PBEsol run on CaNi₂P₂ in I4/mmm, No. 139 finished: bulk modulus K = 131 GPa
HSE06@PBE run on CaZn2P2 in P-3m1, -3% uniaxial strain along [0001] finished: calculated E_g (direct) = 1.579 eV
r2SCAN run on ε-titanium hydride finished: formation energy = -0.54 eV atom⁻¹; vs experimental value: formation enthalpy = -144.3 kJ/mol (298.15 K)
PBEsol run on α-MoB2 in P6/mmm finished: cell volume per atom = 8.6 Å³ per atom; vs experimental value: volume = 8.14 Å³/atom (diffraction)
PBEsol run on marcasite-type RuAs2 in Pnnm, +2% biaxial strain in the (001) plane finished: cell volume per atom = 17.1 Å³ per atom; vs experimental value: unstrained RuAs2 (Pnnm): volume = 16.61 Å³/atom (diffraction)
PBEsol run on rocksalt strontium sulfide, pressurized to 8 GPa finished: unit-cell parameter a = 5.741 angstrom, ρ = 4.202 g/cm3, ⟨d_NN⟩ = 2.870 angstrom, d_min(Sr–first shell) = 2.870 angstrom, maximum distance from Sr to its first-shell neighbors = 2.870 angstrom, relative volume change = -11.01 %; vs experimental value: SrS (Fm-3m) at ambient pressure: a = 6.02 Å (298 K), density = 3.65 g/cm³
HSE06@PBE run on silica in Cc, No. 9 finished: calculated E_g (direct) = 7.532 eV; vs experimental value: SiO2 (P42/mnm): optical gap = 8.75 eV (single crystal, 290 K, optical absorption threshold)
PBE run on hexagonal tantalum diboride finished: ρλ figure of merit for basal-plane transport = 5.892 10⁻¹⁶ Ω m², out-of-plane (c-axis) ρλ product = 5.630 10⁻¹⁶ Ω m²
PBEsol run on CaMg2As2 in P-3m1 finished: calculated bandgap energy = 1.14 eV
PBEsol run on HfAlCN in P3m1 (remark: without LO-TO splitting) finished: highest phonon wavenumber at q = 0 (without LO–TO splitting) = 660 cm⁻¹
HSE06@PBE run on Sr₂ZnN₂ in I4/mmm, No. 139, (001) biaxial strain, ε = +2.25% finished: calculated E_g (direct) = 1.778 eV
LDA run on Al₄AsN₃ in P4̄3m, No. 215 finished: cell volume per atom = 12.7 Å³ per atom
WC run on PdAuSnSb in P3m1, No. 156 finished: mean density of states in a window of roughly ±0.2 eV centred on E_F = 0.389 states/eV per atom, mean Fermi velocity ⟨v_F⟩ = 8.731 10⁵ m/s
PBE run on Zn3STe2 in I-4m2 finished: m_h* (harmonic average over directions) = 0.209 m₀, G_H = 24.10 GPa, polycrystalline Young's modulus (Hill) = 62.35 GPa, elastic tensor component C11 = 91.82 GPa, elastic tensor component C12 = 24.36 GPa
HSE06@PBE run on zincblende zinc selenide, pressurized to 0.5 GPa finished: calculated E_g (direct) = 2.428 eV; vs experimental value: ZnSe (F-43m) at ambient pressure: band gap = 2.67 eV (300 K, direct)
GW (G0W0@PBE) run on antifluorite lithium selenide in Fm3̄m, No. 225, uniaxially strained by +2% along [111], zero transverse strain finished: calculated E_g (direct) = 4.964 eV